DFT results

At the PBEsol+DMFT level, Se on the Te site (Se$_{\mathrm{Te}}$) in tetragonal VSiTe (space group P4/nmm) (1 out of 8) shows a largest local d moment surviving at long times in the paramagnet of 0.338 Bohr magnetons and a highest instantaneous on-site magnetic moment of the d electrons of 1.909 Bohr magnetons.
At the HSE06 level, a (11$\bar{2}$0)-oriented trigonal CsScCdCl$_6$ surface (space group P312) (film thickness 10.0 Å) shows a γ$_{surf}$ of 0.2 J/m2.
At the vdW-DF level, orthorhombic SrIr$_2$GaSn (space group Cmme) shows a D(E) averaged from about 0.4 eV below to about 0.4 eV above E$_F$ of 0.435 states/eV per atom.
At the AM05 level, a (11$\bar{2}$0)-oriented rhombohedral Y$_2$BiTe surface (space group R$\bar{3}$m) (film thickness 8.7 Å) (remark: doubtful: it includes the strain energy of another functional's geometry) shows a γ$_{surf}$ of 0.9 J/m2.
At the BEEF-vdW level, a (100)-oriented tetragonal Ag$_2$CuSbSe$_4$ surface (space group I$\bar{4}$2m) (film thickness 11.5 Å) shows a calculated electronic band gap of 0.0 eV.
At the PET-OMat-S (machine-learned potential) level, orthorhombic ordered In$_{0.25}$Al$_{0.75}$Sb$_{0.25}$As$_{0.75}$ (space group Pmm2) shows a mean atomic volume of 27 Å³/atom.
According to r²SCAN, tetragonal Hf$_5$Sb$_4$ (space group I4/m) has a mean atomic volume of 25 Å³/atom.
According to PBEsol, a (110)-oriented tetragonal HfTiMoPd surface (space group P4mm) (film thickness 9.1 Å) has a calculated electronic band gap of 0.0 eV.
According to HSE06, a neutral Ag vacancy in AuAg2In (space group I4/mmm) (36-atom cell) has a D(E) averaged from about 0.4 eV below to about 0.4 eV above E$_F$ of 0.264 states/eV per atom.
At the LDA level, a (010)-oriented monoclinic In$_2$AlAs$_2$Sb surface (space group Cm) (film thickness 4.3 Å) shows an electron affinity of 3.8 eV.
At the PBEsol level, a (001) film of MoPt6Ni5 (about 11 Å thick ({110} on the underlying tetragonal axes)) shows a D(E) averaged from about 0.2 eV below to about 0.2 eV above E$_F$ of 1.216 states/eV per atom, a spin polarisation in the vicinity of the Fermi level of -33.07 % and a largest atomic spin magnetic moment of 0.527 Bohr magnetons.
According to LDA, an isolated sheet of monoclinic Sn$_4$PtS$_{10}$ (space group C2/m) (1-layer slab) has an electron affinity of 5.1 eV.
According to HSE12s+SOC, Sn2Te (space group P21/m) has a calculated electronic band gap of 0.0 eV.
According to HSE06, the (100) surface of YScCr2O8 (space group I-4m2) (10.4 Å film) (remark: doubtful: it includes the strain energy of another functional's geometry) has a γ$_{surf}$ of 0.5 J/m2.
According to r²SCAN, a neutral Fe-on-Al antisite (FeAl) in tetragonal ordered FeIr$_2$Ga$_{0.5}$Al$_{0.5}$ (space group P4/mmm) (cell size N$_{atoms}$ = 32) has a D(E) averaged from about 0.4 eV below to about 0.4 eV above E$_F$ of 0.507 states/eV per atom, a spin polarisation in the vicinity of the Fermi level of -54.89 %, a net μ$_{spin}$ per cell of 40.37 Bohr magnetons and a largest atomic spin magnetic moment of 3.438 Bohr magnetons.
According to MEAM (force field), Ir (space group R-3m) has a mean atomic volume of 14 Å³/atom. Experiment gives Ir (Fm-3m) a volume of 14.15 Å³/atom (diffraction).